Calculated properties

MS2 run on brunogeierite (iron(II) orthogermanate) finished: μ_spin(Fe) = 0.00 Bohr magnetons [experiment: ordered moment 3 μB (for Fe, give or take 0.1, in a non-coplanar order with six propagation vectors, by neutron diffraction, on a single crystal)]
r2SCAN0 run on platinous sulfide (space group P42/mmc, no. 131) finished: mean atomic volume = 18.4 Å3/atom [experiment: volume 18.36 Å³/atom (diffraction)]